First-principles data

According to AM05, TiNi7 in P-6m2 (remark: doubtful: it includes the strain energy of another functional's geometry) has a heat of formation of -0.21 eV atom⁻¹.
At the vdW-DF-cx level, Rb2MgCdF6 in Fm-3m shows a heat of formation of -3.08 eV atom⁻¹.
According to rev-vdW-DF2, TaMo2Te6 in P-6m2 has a heat of formation of -0.25 eV atom⁻¹.
According to rVV10, CsCl-type uranium arsenide has a heat of formation of -0.65 eV atom⁻¹. Measurements on UAs (Fm-3m) find a formation enthalpy of -234.3 kJ/mol (298.15 K, National Bureau of Standards selected thermochemical value).